Volume: calculated and measured

D022 TaNi3 (I4/mmm). Calculations give 12.39 Å³/atom with PBE, 11.95 Å³/atom with HSE06 and 11.9 Å³/atom with PBEsol. In the lab it is 12.26 Å³/atom (diffraction).

Cs2PbCl6 (Fm-3m). Calculations give 30.92 Å³/atom with r²SCAN+rVV10, 31.42 Å³/atom with PBEsol and 31.3 Å³/atom with PET-MAD-S 1.6+D3(BJ) (machine-learned potential). In the lab it is 31.39 Å³/atom (diffraction), 31.57 Å³/atom (diffraction) and 31.38 Å³/atom (diffraction).

C38H22 (P21/c). Calculations give 10.27 Å³/atom with rVV10, 10.2 Å³/atom with r²SCAN+D3(BJ) and 9.91 Å³/atom with PET-OMAD-S+D3(BJ) (machine-learned potential). Measurements give 10.64 Å³/atom (173 K, diffraction).

CsNaSi2O5 (Pna21). Calculations give 15.71 Å³/atom with r²SCAN. Experiment gives 15.50 Å³/atom (diffraction).

A15 V3Pd. Calculations give 13.92 Å³/atom with PBE, 13.71 Å³/atom with r²SCAN and 13.47 Å³/atom with HSE06. Measurements give 14.07 Å³/atom (diffraction) and 13.96 Å³/atom (diffraction).

cubic HfO2 (Fm-3m). Calculations give 10.58 Å³/atom with PBEsol, 10.66 Å³/atom with r²SCAN and 10.77 Å³/atom with HSE06. Measurements give 11.15 Å³/atom (diffraction).

K2TcI6 (P21/c). Calculations give 40.48 Å³/atom with r²SCAN and 38.17 Å³/atom with r²SCAN+rVV10. Measurements give 38.60 Å³/atom (diffraction).

CaCd2P2 (P-3m1). Calculations give 22.46 Å³/atom with HSE06, 21.7 Å³/atom with PBEsol and 20.92 Å³/atom with LDA. Experiment gives 22.28 Å³/atom (diffraction).

β-Zn3As2O6. Calculations give 15.06 Å³/atom with SevenNet-0+D3(BJ) (machine-learned potential), 15.41 Å³/atom with r²SCAN and 15.46 Å³/atom with PBEsol. Experiment gives 15.22 Å³/atom (120 K, diffraction).

SrAlH5 (Pbcm). Calculations give 10.37 Å³/atom with r²SCAN. Measurements give 10.49 Å³/atom (diffraction).

CsDy2Cu3S5 (Cmcm). Calculations give 21.14 Å³/atom with r²SCAN and 20.73 Å³/atom with r²SCAN+rVV10. Measurements give 21.55 Å³/atom (diffraction).

monoclinic Na3ScF6. Calculations give 12.85 Å³/atom with PET-MAD-S 1.6 (machine-learned potential), 13.75 Å³/atom with PBE and 13.11 Å³/atom with PBEsol. In the lab it is 13.20 Å³/atom (diffraction).